Simulation summary

When Sr2BiCl (space group R-3m) is calculated with r2SCAN+rVV10, the energy of formation is -1.72 eV per atom.
We ran GGA-PBEsol on A15 Nb3Sn (space group Pm-3n) and found that its energy of formation is -0.21 eV per atom. In the lab, NbSn0.3333 (alloy, Pm-3n) shows a formation enthalpy of -21.59 kJ/mol (298 K, Knudsen effusion mass spectrometry at high temperature).